Calculated properties

[PBEsol] AuAg9In2 [Cmmm, orthorhombic], -1.6% [100] uniaxial strain: volume per atom = 17.3 A^3/atom
[AM05] calcium dichloride [Fm-3m, cubic], +3% (001) biaxial strain, out-of-plane dimension fixed: lowest optical-branch frequency at the BZ center (negative for an imaginary mode) = 115.7 cm^-1, direction-averaged optical dielectric constant = 3.070, polarization-averaged long-wavelength refractive index = 1.752, birefringence (ne − no) = -0.004; vs measured: unstrained CaCl2 (hydrophilite, Pnnm): refractive index 1.605 (at 589 nm)
[PBE] Ge4Te3Se [R3m, rhombohedral]: volume per atom = 28.0 A^3/atom
[PBEsol] gallium monoarsenide, biaxial ε∥ = -2.4%, (001) plane: computed minimum direct band gap = 0.191 eV; vs measured: unstrained GaAs (F-43m): band gap 1.4 eV (300 K)
[PBE] NaMgAs [P4/nmm, tetragonal], biaxial ε∥ = -1.2%, (001) plane: cell parameter a = 4.366 Å, lattice constant c = 7.226 Å, D_calc = 2.946 g/cm³, mean distance to the closest neighbouring atom = 2.798 Å, shortest Mg–neighbor distance in the first coordination shell = 2.696 Å, maximum distance from Mg to its first-shell neighbors = 2.696 Å; vs measured: unstrained NaMgAs (P4/nmm): a = 4.417, c = 7.13 Å (diffraction)
[PBE] HgSiBi2 [P3m1, trigonal]: volume per atom = 36.2 A^3/atom
[PBE+rVV10L] TaRuCoNi [F-43m, cubic]: density of states N(E) averaged over approximately EF ± 0.2 eV = 1.056 states/eV per atom, Fermi-surface average of vF = 1.624 10⁵ m/s, electron spin polarization in an energy window around EF = -75.42 %, maximum site-projected spin moment = 1.624 Bohr magnetons
[SCAN] CuBr, sheet, on the lattice of CuI: conduction band minimum below the vacuum level = 3.59 eV
[r²SCAN] Ba2PbTiO6 [P4/mmm], at 8 GPa: computed bandgap = 1.26 eV
[TASK] SiGe3 [P3m1], +3% biaxial strain in the (0001) plane: computed minimum direct band gap = 0.207 eV
[PET-MAD-S 1.6 (machine-learned potential)] beta-elemental tin, biaxial ε∥ = +2%, (001) plane: volume per atom = 28.3 A^3/atom; vs measured: unstrained Sn (I41/amd): volume 27.06 Å³/atom (298 K, diffraction)
[PBE] NbCo2 [Fd-3m, cubic], biaxial ε∥ = +1%, (111) plane: density of states N(E) averaged over approximately EF ± 0.2 eV = 1.587 states/eV per atom